Experiment gives SrZrO3 (Pnma) a density of 5.48 g/cm³.
Task: estimate the GGA-PBE result for strontium zirconium oxide (space group Imma, #74).
Answer: density 5.334 g/cm³ and mean distance from Zr to its 6 nearest neighbours 2.105 Å

Task: estimate the GGA-PBE result for HgCd3Se2S2 (space group Pm, #6).
Answer: density 5.638 g/cm³, mean distance to the nearest neighbour 2.601 Å, lattice constant a 7.009 Å, lattice constant b 4.293 Å, lattice constant c 7.439 Å and β of the conventional cell 90.02 °

Task: estimate the GGA-PBE result for ScIn2Y3Al6N12 (space group P31m).
Answer: density 4.403 g/cm³, mean distance to the nearest neighbour 1.980 Å, lattice constant a 5.869 Å, lattice constant c 11.02 Å, mean distance from In to its 4 nearest neighbours 2.146 Å and mean distance from Sc to its 4 nearest neighbours 2.082 Å

Task: estimate the GGA-PBEsol result for ordered Hf2.5Zr0.5N4 (space group I-4, #82).
Answer: density 8.523 g/cm³, mean distance to the nearest neighbour 2.043 Å, mean distance from Hf to its 4 nearest neighbours 2.045 Å and mean distance from Zr to its 4 nearest neighbours 2.061 Å

In the lab, PtGe (Pnma) shows a = 5.719, b = 3.697, c = 6.084 Å (diffraction, on the paper's own axes).
Q: What does GGA-PBEsol give for orthorhombic platinum monogermanide?
A: The density is 13.74 g/cm³, the mean distance to the nearest neighbour is 2.487 Å, the lattice constant a is 5.745 Å, the lattice constant b is 3.701 Å, the lattice constant c is 6.086 Å and the mean distance from Ge to its 8 nearest neighbours is 2.690 Å.

Measurements on HfS2 (hexagonal, P-3m1) find a density of 6.03 g/cm³ (theoretical density).
Task: estimate the GGA-PBEsol result for hafnium disulphide (space group Pca2_1, #29).
Answer: density 7.017 g/cm³, mean distance to the nearest neighbour 2.505 Å, lattice constant a 6.321 Å, lattice constant b 5.978 Å, lattice constant c 6.077 Å and mean distance from Hf to its 7 nearest neighbours 2.587 Å

Task: estimate the GGA-PBEsol result for TiHfLa2O7 (space group Imma, #74).
Answer: density 7.013 g/cm³, mean distance to the nearest neighbour 2.081 Å, lattice constant a 7.439 Å, lattice constant b 7.450 Å, lattice constant c 10.53 Å and mean distance from Hf to its 6 nearest neighbours 2.075 Å

Q: What does GGA-PBE give for In2GaAlN4 (space group Cm)?
A: The density is 5.903 g/cm³, the mean distance to the nearest neighbour is 1.989 Å, the lattice constant a is 12.35 Å, the lattice constant b is 3.358 Å, the lattice constant c is 5.859 Å and the β of the conventional cell is 117.7 °.

Task: estimate the GGA-PBEsol result for CdGeZn2Sn2O8 (space group C2/m).
Answer: density 6.302 g/cm³, mean distance to the nearest neighbour 2.060 Å, lattice constant a 10.91 Å, lattice constant b 6.425 Å, lattice constant c 6.154 Å and β of the conventional cell 123.7 °

Q: What does GGA-PBE give for InTiO3 (space group R3c, #161)?
A: The density is 5.925 g/cm³, the mean distance to the nearest neighbour is 2.032 Å, the lattice constant a is 5.452 Å, the lattice constant c is 13.76 Å, the mean distance from In to its 6 nearest neighbours is 2.313 Å and the mean distance from Ti to its 6 nearest neighbours is 2.039 Å.

Q: What does GGA-PBE give for Mg2Zn2S3Te (space group Amm2)?
A: The density is 3.493 g/cm³, the mean distance to the nearest neighbour is 2.447 Å, the lattice constant a is 4.051 Å, the lattice constant b is 8.189 Å, the lattice constant c is 11.56 Å and the mean distance from Zn to its 4 nearest neighbours is 2.460 Å.

Q: What does GGA-PBEsol give for AlSc2N3 (space group C2/m, #12)?
A: The density is 4.256 g/cm³, the mean distance to the nearest neighbour is 2.119 Å, the lattice constant a is 9.733 Å, the lattice constant b is 4.371 Å, the lattice constant c is 6.151 Å and the β of the conventional cell is 108.6 °.